Computed values

crystal & symmetry & system & measured & method & remark & result \\
\hline
La2AgAuIn2Ga4 & C2 & +1.6% biaxial strain in the (001) plane, other dimensions held & - & HSE & - & computed bandgap 0.00 eV \\
calcium molybdate & P2$_1$/c, monoclinic & - & CaMoO4 (tetragonal scheelite, I41/a): band gap 3.79 eV (powder, UV-vis diffuse reflectance) & AM05 & - & computed bandgap 4.64 eV \\
Lu$_4$Sr$_2$BaO$_9$ & R3, rhombohedral & - & - & GGA-PBEsol & - & m$_h$* (harmonic average over directions) 1.123 mₑ; Voigt–Reuss–Hill shear modulus 57.34 GPa; VRH Young's modulus 149.2 GPa; second-order elastic constant C$_{11}$ 217.0 GPa; second-order elastic constant C$_{12}$ 97.02 GPa; second-order elastic constant C$_{13}$ 63.55 GPa \\
ZnS & R3m & - & ZnS (phase not stated): static permittivity 8.4 (low frequency) & GGA-PBEsol & - & static dielectric constant 8.9 \\
Sc3AsS2Se4 & Cm & +0.75% uniaxial strain along [010] & - & r2SCAN+D3(BJ) & without LO-TO splitting & ω$_{max}$(Γ) 326 cm^-1 \\
MgGa2SiN4 & I-42m & +3% biaxial strain in the (001) plane & - & r²SCAN & - & lowest zone-center optical phonon frequency (negative if imaginary) 212.0 cm^-1; isotropic average of the lattice thermal conductivity tensor at 300 K 65.65 W/m-K; κ$_L$ perpendicular to c at 300 K 69.08 W/m-K; isotopically pure lattice thermal conductivity κ$_{pure}$ at 300 K, averaged over x, y and z 69.46 W/m-K \\
ZrCdGeO$_5$ & C2/c, monoclinic & - & - & TASK & - & computed E$_g$ (direct) 4.724 eV \\
Al$_5$P$_4$Sb & R3m, rhombohedral & - & - & HISS & without LO-TO splitting & ω$_{max}$(Γ) 488 cm^-1 \\
TaTiP & Pmmn, orthorhombic & cell parameters taken from TiVP & - & MS-B86bl & - & near-Fermi-level density of states (DOS, window half-width ≈ 0.2 eV) 0.446 states/eV per atom \\
CaInCrF6 & P312 & - & - & SevenNet-l3i5 (machine-learned potential) & - & second-order elastic constant C$_{44}$ 10.28 GPa; ν$_{VRH}$ 0.347; isotropic aggregate V$_P$ 3.690 km/s; transverse acoustic velocity v$_T$ in polycrystalline form 1.785 km/s; Debye temperature derived from elastic moduli 226.9 K \\
GaAl$_2$Zr$_6$C$_3$ & C2/m, monoclinic & -3% (001) biaxial strain & - & r2SCAN+SOC & - & cell volume per atom 16.5 Å³ per atom \\
In$_2$ScN$_3$ & P$\bar{3}$m1, trigonal & -1% (0001) biaxial strain & - & r²SCAN & - & cell volume per atom 12.1 Å³ per atom \\
monoclinic copper germanium sulfide & - & +1.5% biaxial strain parallel to (001), zero out-of-plane strain & - & PET-OMat-S (machine-learned potential) & without LO-TO splitting & ω$_{max}$(Γ) 356 cm^-1 \\
post-perovskite magnesium metagermanate & - & +0.5% (100) biaxial strain & unstrained MgGeO3 (phase not stated): refractive index 1.759 (at 589 nm, greatest principal value) & r²SCAN & - & lowest zone-center optical phonon frequency (negative if imaginary) 121.6 cm^-1; mean high-frequency relative permittivity 3.655; long-wavelength index of refraction (isotropic average) 1.912 \\
SnHgNa$_2$Se$_4$ & I$\bar{4}$, tetragonal & - & - & r²SCAN & - & second-order elastic constant C$_{33}$ 23.48 GPa; second-order elastic constant C$_{44}$ 12.88 GPa; ν$_{VRH}$ 0.380; isotropic aggregate V$_P$ 2.758 km/s; transverse acoustic velocity v$_T$ in polycrystalline form 1.213 km/s; Debye temperature derived from elastic moduli 130.0 K \\
Ga$_2$SrSi$_2$ & P$\bar{3}$m1, trigonal & - & - & HSE & - & near-Fermi-level density of states (DOS, window half-width ≈ 0.2 eV) 0.102 states/eV per atom \\